First-principles data

[AM05] Cr2GaC (space group P63/mmc): bulk modulus K = 204 GPa; vs experiment: bulk modulus = 188 GPa (powder, synchrotron XRD in a diamond anvil cell to 50 GPa)
[HSE06, corrected for spin-orbit coupling] Cs₂HgSn₃S₈ (space group P2₁2₁2₁): calculated smallest direct band-gap energy Eg,dir = 2.91 eV; vs experiment: band gap = 2.72 eV (orthorhombic)
[PBE+D3] Sr2InNbO6 (space group P21/c): mean atomic volume = 13.5 Å^3/atom; vs experiment: volume = 13.35 Å³/atom (diffraction)
[r2SCANh] BaTi₅O₁₁ (space group P2₁/c): ε(0) = 46.4; vs experiment: static permittivity = 42 (ceramic, microwave frequency, sintered at 1120 C)
[r2SCAN+D4] Ba₂CuTeO₆ (space group C2/m): calculated bandgap = 1.16 eV
[vdW-DF-cx] rhombohedral CsGeBr₃ (space group R3m): formation energy per atom = -1.16 eV per atom
[HSE06+D3] NbBr5 (space group P-1): calculated bandgap = 2.44 eV; vs experiment: NbBr5 (phase not stated): band gap = 2.0 eV
[AM05] L12 Cu₃Au: isotropic shear modulus = 57.9 GPa, polycrystalline Young's modulus E = 156 GPa, isotropic Poisson ratio ν = 0.346, elastic constant C11 = 214 GPa, elastic constant C12 = 147 GPa, elastic constant C13 = 147 GPa; vs experiment: C11 = 190.7 GPa (fcc, single crystal, ordered), C12 = 135 GPa (L1_2, single crystal, 298 K); Cu3Au (fcc, Fm-3m): Young's modulus = 114.74 GPa (polycrystal)
[HSEsol] NiSO₄ (space group Cmcm): cell parameter a = 5.113 Å, unit-cell parameter b = 7.806 Å, cell length c = 6.265 Å; vs experiment: a = 5.155, b = 7.842, c = 6.338 Å (diffraction, on the paper's own axes)
[DFT (PBE)] PrH₂ (space group Fm3̄m): formation energy per atom = -0.61 eV per atom; vs experiment: formation enthalpy = -200 kJ/mol (single crystal, 298 K)
[DFT (PBEsol)] Ti₂SnC MAX phase: cell parameter a = 3.138 Å, cell length c = 13.646 Å; vs experiment: a = 3.163, c = 13.679 Å (211 MAX phase)
[mBJ] MnGeP₂ (space group I4̄2d), on the r2SCAN structure: calculated bandgap = 1.20 eV